Computed values

| compound | space group | case | method | remark | result | observed |
|---|---|---|---|---|---|---|
| Ta4AlS8 | F-43m | - | DFT (r2SCAN) | - | D(E) averaged from about 0.4 eV below to about 0.4 eV above EF 0.440 states/eV per atom | - |
| tetragonal SrTiO₃ | I4/mcm, no. 140 | substitutional Se impurity at the Ti site (Se_{Ti}), 1 in 8 | DFT (PBEsol) | - | calculated largest spacing between adjacent energy levels near the Fermi level 1.046 eV; calculated energy of the lowest unoccupied state relative to the highest occupied state 1.046 eV | SrTiO3 (perovskite, I4/mcm): band gap 3.25 eV (single crystal, 8 K, time-gated photoluminescence) |
| AgNbO3 | P21/c | - | DFT (r2SCAN) | - | average distance between Ag and its 3 nearest neighbours 2.412 Å | - |
| Al4CS4 | Cmc21 | - | MACE-MPA-0 (machine-learned potential) | - | average volume per atom 20.0 Å³/atom | - |
| Ag5BiTe6 | C2/m | neutral Te vacancy (site 2 of 2), 36-atom cell, from the pure elements | hybrid DFT (HSE06) | doubtful: it includes the strain energy of another functional's geometry | formation enthalpy 0.04 eV | - |
| titanium zinc nitride (Ti₂ZnN) | - | (101̄0) surface slab, about 13 Å thick | optPBE-vdW | - | D(E) averaged from about 0.2 eV below to about 0.2 eV above EF 0.695 states/eV per atom | - |
| Y6Bi5Te | C2/m | (010) surface, 19.8 Å film | DFT (PBEsol) | - | calculated VBM–CBM gap 0.00 eV | - |
| Y₃ScIn₄ intermetallic | P4/mmm, no. 123 | - | DFT (PBEsol) | without LO-TO splitting | maximum zone-center phonon frequency (no LO-TO splitting) 189 cm⁻¹ | - |
| barium tin oxide (BaSn₂O₃) | C2/c, no. 15 | - | DFT (r2SCAN) | - | a-axis length 5.692 Å; cell parameter along the b axis 10.83 Å; c lattice constant 8.148 Å | - |
| Au₂AgIn intermetallic | I4̄m2, no. 119 | (100) face, 10.2 Å film | DFT (LDA) | doubtful: it includes the strain energy of another functional's geometry | γ_surf 1.20 J/m^2 | - |
| SrSn2Te3 | C2/m | (010) surface, 6.8 Å film | PET-OMAD-S (machine-learned potential) | - | γ_surf 0.58 J/m^2 | - |
| Pt₂Pd₃ intermetallic | I4/mmm, no. 139 | neutral vacant Pd site (Va_{Pd}) (next to 8 Pd and 4 Pt), 25-atom cell | OFR2 | - | D(E) averaged from about 0.4 eV below to about 0.4 eV above EF 1.605 states/eV per atom | - |